NbCo5 in P-62m
functional: optB88-vdW
remark: doubtful: it includes the strain energy of another functional's geometry
ΔE$_{f}$: -0.06 eV/atom

1T-hafnium disulfide in P$\bar{3}$m1, no. 164
functional: BEEF-vdW
V/N: 24.2 A^3/atom

zinc telluride (ZnTe)
functional: Stillinger-Weber (force field)
V/N: 28.4 A^3/atom
experiment: volume 28.08 Å³/atom (diffraction)

Ag3NbS2TeSe in Cm, -2% biaxial strain in the (001) plane
functional: hybrid DFT (HSE06)
calculated energy gap: 2.05 eV